Calculated properties

Ba2GeSi, (010) film, about 8 Å thick (on the ordered crystal's own axes), with Pb for the outermost Si by PBE => density of states within about 0.2 eV of the Fermi level 0.954 states/eV per atom
BaAgNiP2 (space group I-4m2), (100) surface, 8.2 Å film by PBEsol => work function 3.9 eV
CaCd2P2 (space group P-3m1), (11-20) surface plane, film 8.5 angstroms in thickness by r2SCAN => computed band gap 1.1 eV [expt.: bulk CaCd2P2 (P-3m1): band gap = 1.58 eV (powder, photoluminescence)]
Sn2Si3C4Ge (space group Cm), neutral antisite germanium on the silicon sublattice (site 2 of 3), 30-atom supercell, referenced to the pure elements by AM05 (remark: doubtful: it includes the strain energy of another functional's geometry) => formation energy 1.1 eV